Computed values

formula & symmetry & system & method & remark & result \\
\hline
Mg2RhAgSb2 & I-42d & (110) surface & the study of adsorption in HSE06+D4 (starting from r2SCAN+rVV10's structures) & - & H adsorption energy (HSE06+D4) -0.46 eV \\
Ag2CdSnSe2S2 & P2_1 & (1 0 0) surface & the study of adsorption in HSE06 (starting from r2SCAN+rVV10's structures) & - & adsorption energy E_ads of O at the HSE06 level 2.39 eV; adsorption energy E_ads of S at the HSE06 level 0.26 eV; HSE06 adsorption energy difference ΔE_O* − ΔE_S* 2.13 eV \\
Ag2CrO2 & P-3m1 & - & DFT-r2SCAN & - & density ρ 7.64 g cm⁻³; energy above the convex hull of competing phases 8 meV atom⁻¹; cohesive energy 4.31 eV atom⁻¹; D(EF) 0.34 per eV per atom \\
SrPb2Bi & Cmcm & (021) surface & r2SCAN+rVV10 & perhaps lowered by a distortion & surface formation energy 0.5 J/m² \\
Ca2WTeO8 & I-4 & - & DFT-r2SCAN & - & calculated Eg 3.7 eV \\
ZrInAl2 & P4/mmm & (221) surface & DFT-r2SCAN & - & E_vac − EF 4.1 eV \\
half-Heusler HfIrSb & F-43m & - & r2SCAN+rVV10 & - & average volume per atom 21 Å³/atom \\
Hg3Ge23 & Pm-3n & - & r2SCAN+rVV10 & - & calculated Eg^dir 1.28 eV \\
Cu2Sc2O5 & Pna21 & (001) surface & DFT-r2SCAN & - & surface formation energy 1.3 J/m² \\
Ca2Zr3O8 & C2/m & (1 0 0) surface & the study of adsorption in HSE06+D4 (starting from r2SCAN's structures) & - & adsorption energy E_ads of H2O calculated using HSE06 with the D4 dispersion correction -0.99 eV \\
Ba10CuB5N12 & P4_2/m & - & DFT-r2SCAN & - & density ρ 4.96 g cm⁻³; energy above the convex hull of competing phases 36 meV atom⁻¹; cohesive energy 5.08 eV atom⁻¹ \\
Nb6O & C2/m & (1 1 1) surface & DFT-PBEsol & - & surface formation energy 2.7 J/m² \\
Mg2Sb4SiI8 & P3m1 & - & DFT-HSE06 & - & calculated Eg^dir 1.35 eV \\
Be4PaN4 & P4/nbm & - & DFT-r2SCAN & - & density ρ 6.57 g cm⁻³; energy above the convex hull of competing phases 162 meV atom⁻¹; cohesive energy 5.76 eV atom⁻¹ \\
CoTe3 & P2_1/c & - & r2SCAN+rVV10 & - & bulk elastic modulus 59 GPa \\
TiPt5Si & I4/mmm & (1 1 8) surface & DFT-r2SCAN & - & surface formation energy 1.8 J/m² \\
Ag4PbMg2SnS8 & P-4 & - & DFT-r2SCAN & - & electronic contribution to the dielectric constant from r2SCAN 7.49 \\
Hf3Ni2Ge3 & Cmcm & - & DFT-r2SCAN & - & formation energy from the elements -0.7 eV atom⁻¹ \\
KV15F48 & P-1 & - & r2SCAN+U & - & density ρ 3.48 g cm⁻³; energy above the convex hull of competing phases 27 meV atom⁻¹ \\
Hf2TiSi2 & P4/mbm & (100) surface & DFT-r2SCAN & - & surface formation energy 2.2 J/m² \\
SrNiGa3 & I4mm & - & DFT-r2SCAN & - & formation energy from the elements -0.5 eV atom⁻¹ \\
RbCuAu4 & P-6m2 & - & DFT-r2SCAN & - & magnetic moment 0.0 μB/atom \\
ZnGeO3 ilmenite & - & - & a hybrid's calculation of manganese's light (HSE06 ΔSCF on r2SCAN+U's structure, scaled to measurement) & - & photon energy of Mn(II) emission 1.93 eV \\
zinc blende MnN & - & (1 1 1) surface & DFT-r2SCAN & - & surface formation energy 1.2 J/m² \\
LiGdHg5Cd5Te6Se6 & P1 & - & r2SCAN+rVV10 & - & average volume per atom 32 Å³/atom \\
SrBiCuS3 & Cmcm & - & DFT-r2SCAN & - & calculated Eg 1.8 eV \\
Mn2Os3Si & P-62m & (10-13) surface & DFT-r2SCAN & - & E_vac − EF 4.3 eV \\
HfW17S36 & P-6m2 & - & optB86b-vdW & - & formation energy from the elements -0.9 eV atom⁻¹ \\
rhombohedral perovskite PrAlO3 & - & - & DFT-r2SCAN & 4f moments left out & magnetic moment 0.0 μB/atom \\
Y11AgGa20O48 & C2 & - & r2SCANh & - & average volume per atom 12 Å³/atom \\
SrTi3SiN2 & P4/nmm & (0 0 1) surface & DFT-r2SCAN & - & E_vac − EF 2.5 eV \\
Cu2ZnSiTeS3 & Cm & - & DFT-HSE06 & - & calculated Eg^dir 1.93 eV; calculated energy gap including spin-orbit interaction 1.85 eV; density ρ 4.56 g cm⁻³; energy above the convex hull of competing phases 46 meV atom⁻¹ \\